low cristobalite (silicon dioxide), at 3 GPa by DFT-PBEsol → average volume per atom 12.6 Å3/atom [expt.: SiO2 (P41212) at ambient pressure: volume 14.27 Å³/atom (diffraction)]
C2 Hf1 Ta1 [P4/mmm] by DFT-PBE → average volume per atom 11.8 Å3/atom
rock-salt sodium bromide [Fm-3m], -1% uniaxial strain along [001] by DFT-r2SCAN → average volume per atom 25.9 Å3/atom [expt.: unstrained NaBr (Fm-3m): volume 26.65 Å³/atom (305 K, diffraction)]
Zn2SeTe [P-4m2], +3% uniaxial strain along [001] by DFT-PBEsol → average volume per atom 25.3 Å3/atom